First-principles data

At the rVV10 level, C$_{28}$H$_{12}$F$_{4}$N$_{4}$O$_{2}$S$_{2}$ (P$\bar{1}$, triclinic) (under 4 GPa) shows a volume of 9.4 Å³/atom. As measured, C28H12F4N4O2S2 (P-1) at ambient pressure has a volume of 11.58 Å³/atom (298 K, diffraction).

According to DFT (r2SCAN), Sn$_{4}$SiCGe$_{4}$ (P1, triclinic) (remark: doubtful: the gap is so narrow that the bands may be crossed or inverted) has a calculated smallest direct gap of 0.049 eV.

According to DFT (r2SCAN), ZnAuPd$_{3}$ (C2/c, monoclinic) has a density of states within about 0.2 eV of the Fermi level of 0.382 states/eV per atom.

According to DFT (r2SCAN), ZnNiSi$_{6}$N$_{6}$ (Fm$\bar{3}$m, cubic) has an electron effective mass of 0.69 m_e.